{"compound": "ScKTe2", "space_group": "P63/mmc", "system": "on the lattice of RbScTe2", "method": "HSE06", "theoretical Eg [eV]": 1.66}
{"compound": "1T-NbTe2", "space_group": "P-3m1", "system": "+2.25% uniaxial strain along [11-20]", "method": "LDA", "theoretical Eg [eV]": 0.00, "experiment": "unstrained NbTe2 (phase not stated): band gap 0 eV (metallic, no gap)"}
{"compound": "Rb2TlInO4", "space_group": "P2/m", "system": "-2% biaxial strain in the (010) plane", "method": "HSE06", "theoretical Eg [eV]": 2.51}
{"compound": "MgCd2SeTe2", "space_group": "C2", "method": "PBEsol", "theoretical Eg [eV]": 0.38}
{"compound": "Bi2Mn2Sr", "space_group": "P-3m1", "method": "HSE06", "remark": "not the ground state", "theoretical Eg [eV]": 0.00}
{"compound": "Be2Zn3Se3Te2", "space_group": "R3m", "method": "HSE06", "theoretical Eg [eV]": 1.78}
{"compound": "kesterite CZGS", "space_group": "I-4", "system": "-3% biaxial strain in the (110) plane", "method": "PBE0-1/3", "theoretical Eg [eV]": 3.46, "experiment": "unstrained Cu2ZnGeS4 (I-4): band gap 2.25 eV (single crystal, spectroscopic ellipsometry at room temperature)"}
{"compound": "Ti4SeS", "space_group": "P-6m2", "method": "SOGGA", "theoretical Eg [eV]": 0.00}
{"compound": "FePd", "space_group": "Fddd", "method": "PBEsol+DMFT", "theoretical Eg [eV]": 0.00}
{"compound": "AgScO2", "space_group": "P63/mmc", "system": "-0.5% biaxial strain in the (0001) plane", "method": "vdW-DF-cx", "theoretical Eg [eV]": 2.11, "experiment": "unstrained AgScO2 (R-3m): optical gap 3.8 eV (powder, diffuse reflectance)"}
{"compound": "InZnZr2", "space_group": "Cmmm", "method": "LDA", "theoretical Eg [eV]": 0.00}
{"compound": "PbSiO4", "space_group": "C2221", "method": "mTASK", "theoretical Eg [eV]": 2.66}
{"compound": "AlAgSO5", "space_group": "C2/c", "method": "DD-RSH-CAM", "theoretical Eg [eV]": 6.76}
{"compound": "GaInSTe", "space_group": "P-3m1", "method": "HSE06+D3(BJ)", "theoretical Eg [eV]": 0.50}
{"compound": "zinc blende magnesium selenide", "space_group": "F-43m", "system": "+2.4% biaxial strain in the (001) plane, other dimensions held", "method": "MS2", "theoretical Eg [eV]": 3.12, "experiment": "unstrained MgSe (zinc blende, F-43m): band gap 4.05 eV (300 K)"}
{"compound": "MgSn2Bi2", "space_group": "Cmc21", "method": "sX-LDA", "theoretical Eg [eV]": 0.00}
{"compound": "Zn2Cu4Si2Se5S3", "space_group": "P1", "system": "+6.75% shear strain between [001] and [100]", "method": "PBE0", "theoretical Eg [eV]": 2.74}
{"compound": "HfO2 (hafnium dioxide)", "space_group": "P-3m1", "method": "HSE06+D3(BJ)", "theoretical Eg [eV]": 6.12, "experiment": "HfO2 (phase not stated): band gap 5.9 eV"}
{"compound": "NiLaGe", "space_group": "I41md", "method": "PBEsol+DMFT", "theoretical Eg [eV]": 0.00}
{"compound": "Si3Ge3N8", "space_group": "R-3m", "method": "AM05", "theoretical Eg [eV]": 1.71}
{"compound": "Sn2LaNaO6", "space_group": "R3", "method": "HSE06", "theoretical Eg [eV]": 3.82}
{"compound": "WPt3S8", "space_group": "P-3m1", "method": "SCAN+rVV10", "theoretical Eg [eV]": 0.00}
{"compound": "Al2AsSb", "space_group": "R3m", "system": "+0.5% uniaxial strain along [11-20]", "method": "HSE06", "theoretical Eg [eV]": 1.11}
{"compound": "NiPtSi", "space_group": "P3m1", "system": "+3.6% uniaxial strain along [1-100]", "method": "r2SCAN", "theoretical Eg [eV]": 0.00, "experiment": "unstrained NiPtSi (P-62m): band gap 0 eV (metallic, no gap)"}